{"compound": "monoclinic B2S3", "method": "revTPSS", "remark": "it relaxed far from the starting structure", "volume per atom [Å³ per atom]": 33.5, "experimental value": "volume 20.04 Å³/atom (diffraction)"}
{"compound": "CrCl2", "space_group": "Pnnm", "method": "r2SCAN-L", "volume per atom [Å³ per atom]": 23.4, "experimental value": "volume 22.88 Å³/atom (diffraction)"}
{"compound": "PbAlO4B", "space_group": "Pnma", "method": "LAK", "formation energy from the elements [eV/atom]": -2.54}
{"compound": "α-CsCl", "method": "revPBE+D3", "bulk modulus B_0 [GPa]": 14, "experimental value": "bulk modulus 17.12 GPa (CsCl structure, Murnaghan fit to 45 kbar, piston displacement compression)"}
{"compound": "H3PO4", "space_group": "P21/c", "method": "HSE06+D3", "calculated minimum direct band gap [eV]": 8.00}
{"compound": "alpha-ZnLiPO4", "method": "DFT (r2SCAN)", "a-axis length [Å]": 17.239, "cell parameter along the b axis [Å]": 9.734, "cell parameter along the c axis [Å]": 17.083, "β [degrees]": 111.02}
{"compound": "ZrAu2", "space_group": "I4/mmm", "method": "r2SCAN+D4", "remark": "in its own antiferromagnetic order", "magnetic moment per atom [μB per atom]": 0.00}
{"compound": "tetragonal Pb2CsBr5", "method": "revPBE", "isotropic shear modulus [GPa]": 3.47, "isotropic modulus of elasticity E [GPa]": 8.88, "ν (polycrystalline)": 0.281, "second-order elastic constant C11 [GPa]": 11.9, "second-order elastic constant C12 [GPa]": 9.9, "second-order elastic constant C13 [GPa]": 2.5}
{"compound": "Al5Co2", "space_group": "P63/mmc", "method": "PBE0", "local spin moment on Co [μB]": 0.00}
{"compound": "rutile FeF2", "space_group": "P42/mnm", "method": "r2SCAN+U, at 300 K with vibrations", "volume per atom [Å³ per atom]": 12.4, "experimental value": "volume 12.17 Å³/atom (diffraction)"}
{"compound": "H-phase AlTi2N", "method": "MS2", "second-order elastic constant C33 [GPa]": 309, "second-order elastic constant C44 [GPa]": 140, "second-order elastic constant C66 [GPa]": 134}
{"compound": "cubic Laves phase Mo2Zr", "method": "rVV10", "bulk modulus B_0 [GPa]": 187, "experimental value": "bulk modulus 200.4 GPa (C15, sample with 5% Mo second phase, 0.7% porosity, ultrasonic velocities)"}
{"compound": "K2Si2O5", "space_group": "Cc", "method": "revPBE", "remark": "it relaxed far from the starting structure", "formation energy from the elements [eV/atom]": -2.38, "experimental value": "formation enthalpy -2508.7 kJ/mol (monoclinic, 298 K)"}
{"compound": "BeAlSiO4(OH)", "space_group": "P21/c", "method": "LAK", "calculated band gap [eV]": 6.42}
{"compound": "B20 CoSi", "method": "revPBE+D3", "isotropic shear modulus [GPa]": 141, "isotropic modulus of elasticity E [GPa]": 357, "ν (polycrystalline)": 0.265, "second-order elastic constant C11 [GPa]": 442, "second-order elastic constant C12 [GPa]": 160, "second-order elastic constant C13 [GPa]": 160, "experimental value": "C11 345.3 GPa (single crystal, 300 K), C12 131.3 GPa (single crystal, 300 K)"}
{"compound": "CaTe2O5", "space_group": "P21/c", "method": "r2SCAN+rVV10, corrected for spin-orbit coupling", "formation energy from the elements [eV/atom]": -1.79}